1. ε-titanium monoxide: r2SCAN+rVV10 solar absorption efficiency of a flat surface 47 %, localised surface plasmon Q factor (−ε_1/ε_2) for 633 nm light 0.00, reflectance at 633 nm 52 %, reflectivity difference ΔR between polarisations at λ = 633 nm 0 points, daylight transmittance at a film thickness of 10 nm 17 %
2. OsO2Cl [P4/mmm, tetragonal]: hybrid DFT (HSE06) HSE06 band gap 0.00 eV
3. potassium iodate (KIO3) [Cm, monoclinic]: DD-r2SCANH with spin-orbit coupling calculated E_gap 5.27 eV [lab value: KIO3 (P1): optical gap = 4.02 eV (single crystal, 298 K, optical absorption edge)]
4. intermetallic LiPt4Ga8 [Pm-3m, cubic]: DFT (r2SCAN) atomic volume 16.4 Å³/atom
5. titanium boride Ti2B [Cmcm, orthorhombic]: DFT (r2SCAN) bandwidth of hyperbolic dispersion 0.00 eV, chroma √(a*² + b*²) 3, L* colour parameter 73, color coordinate a* 2, b* value 2, minimum plasma frequency over polarization directions 2.36 eV
6. H2S [Fmm2]: time-dependent LDA TDDFT principal electron energy-loss peak position 17.8 eV
7. HfZrO4 [P-4m2]: DFT (PBEsol) atomic volume 11.0 Å³/atom
8. Ru2Se3S [R-3, rhombohedral]: r2SCAN+rVV10 formation enthalpy -0.56 eV/atom
9. intermetallic LaHg2Zn2 [I4/mmm, tetragonal]: DFT (PBEsol) formation enthalpy -0.37 eV/atom
10. HgICl [Pmc21, orthorhombic]: hybrid DFT (HSE06) calculated direct gap E_g^dir 2.29 eV
11. Sn3SeS2 [P21/c, monoclinic], gap: HSE06, wavelength: 1550, thickness: 500: r2SCAN with independent particles and HSE06's gap, at 1550 nm refractive index at 1550 nm (for photon energies below the direct gap) 3.50, birefringence at 1550 nm (if below the direct band gap) 0.135
12. titanium vanadium boride TiVB4 [P6/mmm, hexagonal]: DFT (r2SCAN) atomic volume 8.1 Å³/atom
13. SrGaGeH [P3m1, trigonal]: DFT (r2SCAN) formation enthalpy -0.59 eV/atom
14. lanthanum orthoantimonate (LaSbO4) [Cmc21, orthorhombic]: a calculation of effective masses (r2SCAN on HSE06's structure, without spin-orbit coupling) minimum eigenvalue of the hole effective-mass tensor 1.26 mₑ, largest principal effective mass of holes 24.69 mₑ, energy separation to the next band at the valence band maximum 0.15 eV, minimum energy separation to the next conduction band for states near the CBM 1.67 eV, minimum splitting between the top two valence bands near the VBM 0.00 eV
15. wurtzite ZnS [P63mc]: DFT (r2SCAN) (remark: without LO-TO splitting) highest-frequency Γ mode without LO–TO splitting 339 cm-1 [lab value: ZnS (F-43m): highest zone-centre phonon = 277.5 cm⁻¹ (16 K, Raman scattering)]
16. Mo2Se3S [P3m1]: r2SCAN+rVV10 atomic volume 20.0 Å³/atom
17. intermetallic PaUCo2 [C2, monoclinic]: DFT (r2SCAN) formation enthalpy -0.16 eV/atom
18. zirconium titanate (ZrTiO4) [P2/c, monoclinic]: DFT (r2SCAN) high-frequency dielectric constant ε_∞ 5.66, minimum optical vibrational frequency 141 cm-1, frequency of the highest optical mode at the Γ point (LO–TO splitting included) 829 cm-1, highest principal index of refraction 2.48, largest principal component of the Born dynamical charge on zirconium 5.97 e
19. iridium(III) bromide (IrBr3) [R-3, rhombohedral]: hybrid DFT (HSE06) calculated direct gap E_g^dir 2.98 eV, calculated band-gap energy (incl. SOC) 2.80 eV
20. potassium magnesium hydride (KMgH3) [Pm-3m, cubic]: hybrid DFT (HSE06) calculated E_gap 3.56 eV
21. intermetallic ThHg [P4/mmm, tetragonal]: PBEsol with the coupling to phonons Sommerfeld constant γ 5.79 mJ/(mol K²)
22. barium yttrium silver selenide BaYAgSe3 [Cmcm, orthorhombic]: r2SCAN+rVV10 conduction-band density of states effective mass 0.75 mₑ, electron effective mass in the lightest direction 0.40 mₑ, effective electron mass m_n* in the direction of largest mass 1.10 mₑ, energy of the next band above the CBM at the same k-point, relative to the CBM 0.55 eV, hole DOS mass 0.71 mₑ, minimum eigenvalue of the hole effective-mass tensor 0.38 mₑ
23. SrPd9SbP4 [P63mc]: DFT (r2SCAN) density ρ 8.05 g/cm^3, cohesive energy E_c 4.25 eV/atom, N(E_F) 0.511 per eV per atom
24. chalcopyrite MgSiN2 [I-42d]: r2SCAN, averaged at 300 K ⟨m_h*⟩ 1.78 mₑ